Computed values

We ran PBE on a Ge_As center in Al₃PAs₂ [Imm2] (1/10 substitution) and found that its lattice parameter along the a axis is 3.992 angstrom, its b lattice parameter is 11.99 angstrom, its c is 5.680 angstrom, its average distance from the dopant site to its 4 nearest neighbors is 2.469 angstrom and its relative change in mean atomic volume is 0.380 %. When In₃NPAs [Cm] is calculated with r2SCAN, the lattice parameter along the a axis is 13.34 angstrom, the b lattice parameter is 3.998 angstrom, the c is 5.616 angstrom, the crystal density is 5.674 g/cm3, the average nearest-neighbor distance is 2.322 angstrom and the lattice angle β of the conventional cell is 114.9 deg. When a two-dimensional structure of PtSe₂ is calculated with PBEsol, the lattice parameter along the a axis is 3.700 angstrom and the out-of-plane distance between the outermost atoms is 2.591 angstrom. When a F_O center (site 1 of 3) in a sheet of PAsO₄ (1/16 substitution) is calculated with PBE, the lattice parameter along the a axis is 5.080 angstrom, the out-of-plane distance between the outermost atoms is 5.220 angstrom, the mean distance between the dopant and the closest atom is 1.560 angstrom and the relative variation of the area per atom is 4.272 %. We ran r2SCAN on CaMg₃H₈ [Immm] and found that its lattice parameter along the a axis is 6.343 angstrom, its b lattice parameter is 6.376 angstrom and its c is 6.710 angstrom. When NbN [I4₁md] is calculated with LDA, the lattice parameter along the a axis is 2.871 angstrom and the c is 10.19 angstrom. We ran PBE on MnP-type NiSi and found that its lattice parameter along the a axis is 5.197 angstrom, its b lattice parameter is 3.340 angstrom, its c is 5.631 angstrom, its crystal density is 5.896 g/cm3, its average nearest-neighbor distance is 2.288 angstrom and its minimum nearest-neighbour distance is 2.288 angstrom. Measurements on it find a = 5.182, b = 3.334, c = 5.619 Å (powder X-ray diffraction, on the paper's own axes) and a density of 5.86 g/cm³ (B31 (MnP type)). When Co₂NiSi₆ [P-3m1] is calculated with PBEsol, the lattice parameter along the a axis is 3.772 angstrom, the c is 9.188 angstrom, the crystal density is 5.062 g/cm3, the average nearest-neighbor distance is 2.282 angstrom and the minimum nearest-neighbour distance is 2.262 angstrom.